First-principles data

Within GGA-PBEsol, a thin film exposing the (100) face of Cs<sub>3</sub>Rb<sub>2</sub>I<sub>5</sub> (~8 Å thick ({211} of the parent cubic lattice), outermost Cs replaced by Tl) is found to have an electron affinity of 3.30 eV.
Au (gold) was studied in GGA-PBEsol, where its volume equals 17.0 Å³/atom. Experiment gives it a volume of 16.88 Å³/atom (293 K, diffraction).
Within PET-MAD-S 1.6 (machine-learned potential), CsRbBr2F2 in Cmcm is found to have a volume of 29.0 Å³/atom.
Within r²SCAN, CsAgO in I4/mmm, No. 139 is found to have an elastic constant C44 of 5.62 GPa, a Poisson's ratio (Hill average) of 0.334, a longitudinal speed of sound in a polycrystal of 2.662 km/s, a transverse speed of sound in a polycrystal of 1.328 km/s and an elastic Debye temperature of 147.6 K.
BiSbO<sub>4</sub> (bismuth antimonate) in I4<sub>1</sub>/a, No. 88 was studied in r²SCAN, where its hole mass (harmonic mean over directions) equals 1.426 m_e.
Ti substituting for Sn in fluorite-type PtSn2 in Fm-3m (1 in 16) was studied in WC (remark: doubtful: it includes the strain energy of another functional's geometry), where its substitution energy equals -0.65 eV.
Fe<sub>2</sub>Pd<sub>2</sub>NiPt<sub>5</sub> in P1, No. 1 was studied in PET-OMat-S (machine-learned potential), where its transverse speed of sound in a polycrystal equals 2.135 km/s and its elastic Debye temperature equals 287.5 K.
Within evGW0@PBEsol, BaSr<sub>5</sub>Ti<sub>4</sub>O<sub>14</sub> in Cmmm, No. 65 is found to have a theoretical band gap of 4.28 eV.
WReS4 in Cm was studied in DFT-LDA (remark: doubtful: it includes the strain energy of another functional's geometry), where its formation energy equals -0.75 eV/atom.
Within r²SCAN+rVV10, PbSnS3 in Pnma is found to have a theoretical widest gap near the Fermi level of 1.197 eV and a theoretical gap between filled and empty levels of 1.197 eV. Measurements on it find a band gap of 1.05 eV (orthorhombic).
Ba<sub>3</sub>V<sub>2</sub>O<sub>8</sub> (barium orthovanadate) in R-3m, No. 166 was studied in GGA-PBEsol, where its formation energy equals -2.89 eV/atom.
Within optB88-vdW, a thin film exposing the (110) face of Ba<sub>2</sub>SrZn (roughly 8 Å in thickness, outermost Ba sites occupied by Rb) is found to have a density of states within about 0.2 eV of the Fermi level of 0.834 states/eV per atom.
Within HSE, a (11-20)-oriented surface of Ca<sub>2</sub>NCl (calcium nitride chloride) in P6<sub>3</sub>/mmc, No. 194 (slab thickness = 5.4 Å) is found to have a surface energy of 1.00 J/m2.
Within GGA-PBEsol, Hf replacing Sc in ScPdIn<sub>5</sub> in P4/mmm, No. 123 (site fraction 1/4) is found to have a substitution energy of 1.14 eV.
Sc5Bi3O4S8 in Imm2 was studied in SevenNet-l3i5+D3(BJ) (machine-learned potential), where its volume equals 18.7 Å³/atom.
ZnWN<sub>2</sub> in P6<sub>3</sub>/mmc, No. 194 was studied in GW (G₀W₀@r²SCAN), where its theoretical band gap equals 0.74 eV.
Within PET-OMAD-S (machine-learned potential), Ti<sub>3</sub>V<sub>2</sub>N<sub>4</sub> in C2/m, No. 12 is found to have a volume of 9.8 Å³/atom.
The (11-20) surface of KCaBiI6 in P312 (11.8 Å film) was studied in r²SCAN, where its surface energy equals 0.19 J/m2.
Ge replacing Si (site 1 of 3) in Ca<sub>2</sub>Pt<sub>3</sub>ZnSi<sub>4</sub> in C222, No. 21 (site fraction 1/12) was studied in GGA-PBEsol, where its density of states within about 0.4 eV of the Fermi level equals 0.389 states/eV per atom.
Within GGA-PBEsol, Ti6Fe2CoIr3 in I4mm is found to have a volume of 13.6 Å³/atom.
YIn<sub>3</sub> in C2/m, No. 12 was studied in r²SCAN+rVV10, where its density of states within about 0.4 eV of the Fermi level equals 0.382 states/eV per atom.
Within r²SCAN, Se substituting for N in Sc4InGaN2 in P-6m2 (1 in 8) is found to have a substitution energy of 2.27 eV.
Within HSE, Hf<sub>2</sub>Mo<sub>3</sub>Ge<sub>4</sub> in P2<sub>1</sub>/c, No. 14 is found to have a density of states within about 0.4 eV of the Fermi level of 0.486 states/eV per atom.
Cd<sub>4</sub>ZnSTe<sub>4</sub> in Imm2, No. 44 was studied in GGA-PBEsol (remark: without LO-TO splitting), where its highest zone-center phonon frequency equals 240 cm-1.